Calculated properties

HSE06 gives Li on the Zn site (site 1 of 3) in Zn7CaO8 (P3m1) (14.3% Li-doped) (remark: doubtful: the moment doesn't fit the electron count, so bands are partly filled on this k-mesh) a calculated largest energy gap near the Fermi level of 2.898 eV, a calculated energy gap between occupied and unoccupied states of 0.000 eV, a net spin magnetic moment per cell of 0.833 Bohr magnetons and a maximum site-projected spin moment of 0.131 Bohr magnetons.

DD-RSH-CAM predicts that Al on the Si site in BaSi2TeO8 (C2/m) (1-in-6 replacement) has a calculated largest energy gap near the Fermi level of 6.058 eV, a calculated energy gap between occupied and unoccupied states of 6.058 eV, a net spin magnetic moment per cell of 1 Bohr magnetons and a maximum site-projected spin moment of 0.814 Bohr magnetons.

SCAN+rVV10 predicts that a neutral Se vacancy defect (site 1 of 2) in CrRbSe2 (R3m) (28-atom supercell) has a calculated largest energy gap near the Fermi level of 0.542 eV and a calculated energy gap between occupied and unoccupied states of 0.000 eV.

HSE06 predicts that Te on the Sb site in Ni2TiMgSb2 (I-42d) (25% Te-doped) has a calculated largest energy gap near the Fermi level of 0.383 eV and a calculated energy gap between occupied and unoccupied states of 0.000 eV. In the lab, undoped Ni2TiMgSb2 (alloy, F-43m) shows a band gap of 0.22 eV (thermal activation of electrical conductivity).

HSE06 predicts that Sc substituting for Sn in Cu2ZnSnS4 (I-4) (1 in 4) has a calculated largest energy gap near the Fermi level of 1.499 eV and a calculated energy gap between occupied and unoccupied states of 0.000 eV.

HSE06 predicts that a neutral S vacancy defect (3-fold site) in ZrCu2Tl2S4 (C2/m) (27-atom supercell) has a calculated largest energy gap near the Fermi level of 0.853 eV and a calculated energy gap between occupied and unoccupied states of 0.853 eV.

LDA predicts that ordered Mg0.5Hg0.5S (I-42d) has a calculated largest energy gap near the Fermi level of 1.096 eV and a calculated energy gap between occupied and unoccupied states of 1.096 eV.

HSE06 predicts that Pd on the Pt site (6-fold site) in platinum triiodide (C2/c) (1-in-8 replacement) has a calculated largest energy gap near the Fermi level of 0.837 eV and a calculated energy gap between occupied and unoccupied states of 0.837 eV.